Simulation summary

- Dion–Jacobson layered perovskite CsLaNb2O7, +2% [100] uniaxial strain: PBE CBM effective mass 0.52 m0
- rhombohedral CaAl2ZrO6 in R32, rhombohedral, under 4.5 GPa: GLLB-SC theoretical energy gap 6.54 eV
- hexagonal Mg2Ni, under biaxial strain of +0.75% in the (10-10) plane: PBEsol average volume per atom 16.8 Å3/atom [observed: unstrained Mg2Ni (P6222): volume = 17.25 Å³/atom (diffraction)]
- K2NaNb3Se9 in P3m1: PBE theoretical energy gap 0.17 eV
- tetragonal Cd2SeTe in P-4m2, tetragonal: PBE theoretical lowest direct bandgap 0.511 eV
- CdMn2O4 in I41/a: r2SCAN (remark: not the ground state) average volume per atom 12.0 Å3/atom
- tetragonal Rb2PdCl4 (rubidium tetrachloropalladate(II)) in P4/mmm, tetragonal: HSE06@PBE theoretical lowest direct bandgap 3.226 eV
- SnVGe2 in P-4m2: LDA (remark: doubtful: it includes the strain energy of another functional's geometry) formation energy from the elements 0.59 eV/atom
- tetragonal MgSr2TeO6 in P4/mmm, tetragonal, P4/mmm configuration, 33% heteroatomic pairs: PBEsol ΔE relative to the Fm-3m configuration 226.1 meV atom⁻¹
- rhombohedral SrAl2HfO6 in R32, rhombohedral, under 4 GPa: PBEsol average volume per atom 9.9 Å3/atom
- ThCr2Si2-type PrCo2Si2, under biaxial strain of +1.6% in the (001) plane: PBE (remark: doubtful: the cells may be in different spin or electronic states, so their differences needn't come from the stated change) lattice parameter c 9.769 Å, crystal density 6.652 g/cm^3, strain component in the direction normal to (001) -2.647 %
- CrCl3 (chromium trichloride), freestanding sheet: LDA (VWN) theoretical energy gap 1.59 eV
- rhombohedral GaInAsN in R3m, rhombohedral: PW91 formation energy from the elements 0.10 eV/atom
- orthorhombic LiC in Immm, orthorhombic, under biaxial strain of -1.5% in the (100) plane: PBE CBM effective mass 0.60 m0
- trigonal K2TeO3 (potassium tellurate(IV)) in P-3, trigonal, -4.5% biaxial (0001) strain at constant perpendicular cell length: PBEsol strain energy per atom 23.33 meV atom⁻¹, average of the two in-plane principal stresses (tension taken as positive) -4.373 GPa
- rhombohedral Pb5S2Se3 in R-3m, rhombohedral, +1.5% [11-20] uniaxial strain: PBE average volume per atom 29.0 Å3/atom
- rhombohedral Rb4CrPtF12 in R-3m, rhombohedral: r2SCAN magnetization M 0.11 μB per atom
- trigonal In4Se3S in P3m1, trigonal: GW (G₀W₀@PBE) theoretical energy gap 1.13 eV
- scheelite lanthanum orthoniobate, under biaxial strain of +1.5% in the (001) plane: PET-OMAD-S (machine-learned potential) average volume per atom 14.3 Å3/atom [observed: unstrained LaNbO4 (C2/c): volume = 13.95 Å³/atom (diffraction)]
- rhombohedral VNbCN in R3m, rhombohedral, under biaxial strain of -2.4% in the (0001) plane: r2SCAN DOS within ~0.2 eV of EF 0.397 states/eV per atom, Fermi-surface average of vF 4.995 10⁵ m/s, strain energy per atom 22.84 meV atom⁻¹, average of the two in-plane principal stresses (tension taken as positive) -15.48 GPa
- Cd2ZnSeTe2 in P3m1, -0.75% biaxial strain in the (0001) plane: Stillinger-Weber (force field) lowest optical-branch frequency at the BZ center (negative for an imaginary mode) 47.89 cm⁻¹
- tetragonal Ni2MnIn in P4_2/mmc, tetragonal: SevenNet-0 (machine-learned potential) shear sound speed (polycrystalline) 1.761 km s⁻¹, elastic Debye temperature θD 246.1 K
- MoWTe4, freestanding sheet, -1.5% equibiaxial in-plane strain: HSE06@PBE ionization potential (IP) 4.84 eV
- HfZrO4 in Pmmn: LDA cell parameter a 3.545 Å, b 3.545 Å, lattice parameter c 10.19 Å, crystal density 8.657 g/cm^3, avg. NN distance rNN 2.063 Å, shortest bond length from Hf to its first coordination sphere 2.057 Å